Compound, Space group, System, Theory, Calculated band gap E_g [eV], experiment
cubic Cs3Sb, -, -, HSEsol, 1.4, band gap 1.6 eV (DO3)
monoclinic Pt2BPS2, #4, -, HSE06 hybrid DFT, 0.9, -
CuBr, P3121, -, rev-vdW-DF2, 0.4, CuBr (F-43m): band gap 2.94 eV (298 K)
trigonal Bi2SrO6, #162, -, r²SCANh, 2.7, band gap 1.93 eV (PbSb2O6 type)
monoclinic BaK2O2, #9, -, HSE06 hybrid DFT, 3.2, -
cubic HfSrF6, #225, start: r²SCAN, GW (G0W0@r²SCAN), 11.7, -
orthorhombic VLi3O4, #31, -, DD-r²SCANH, 7.6, "optical gap 3.87 eV (single crystal, UV-visible transmission edge)"
orthorhombic HfTlCsO3, #38, -, HSE06 hybrid DFT, 3.5, -
V2SbAsO6, R3, -, r2SCAN meta-GGA, 0.7, -
Li4TiO4, Cmcm, -, TASK, 5.7, -
LiV2O4, Imma, -, r²SCAN+U, 0.6, -
trigonal Zn2CaP2, #164, -, r²SCANh, 1.6, -
hexagonal SiHBr3, #173, -, HSE06+D3, 5.9, -
hexagonal ZnKP, #194, -, evGW0, 2.0, -
rhombohedral CuCs5Se3, #160, -, DFT (PBE), 1.5, -
CuGa2PN4, I-4, -, r²SCANh, 2.1, -